{"compound": "CdCaF4", "space_group": "Cmmm, no. 65", "method": "GGA-PBEsol", "bulk modulus B [GPa]": 77}
{"compound": "MnFe2Co3", "space_group": "Cmmm, no. 65", "method": "PET-OMat-S (machine-learned potential)", "bulk modulus B [GPa]": 169}
{"compound": "Cs2PtI6", "space_group": "Fm-3m", "method": "optB88-vdW", "volume [Å³ per atom]": 42, "experimental value": "volume 38.59 Å³/atom (diffraction)"}
{"compound": "CoRu2Ni", "space_group": "P3m1, no. 156", "method": "GGA-PBEsol", "calculated energy band gap [eV]": 0.0}